Simulation summary

Se in #166, under 8 GPa
functional: HSE06+D3(BJ)
cell volume per atom: 19.6 Å3/atom
experiment: Se (P21/c) at ambient pressure: volume = 30.28 Å³/atom (diffraction)

Ti3NbSi2 in #63
functional: r²SCAN
cell volume per atom: 15.6 Å3/atom

Ti2Rh in #139, uniaxial [001] strain of -1.5%
functional: SevenNet-l3i5 (machine-learned potential)
cell volume per atom: 15.4 Å3/atom

C14H14N4Se6 in #2
functional: rVV10
cell volume per atom: 11.5 Å3/atom

Zr2Pt2Se5Te3 in #6, uniaxial [100] strain of +0.8%
functional: rev-vdW-DF2
cell volume per atom: 24.7 Å3/atom

CeY2In3 in #123
functional: PBEsol+U
cell volume per atom: 25.6 Å3/atom

ZnNi5 in #189
functional: MACE-MPA-0 (machine-learned potential)
cell volume per atom: 11.3 Å3/atom

Na2AlFeO4 in P2/m
functional: PBEsol
cell volume per atom: 10.0 Å3/atom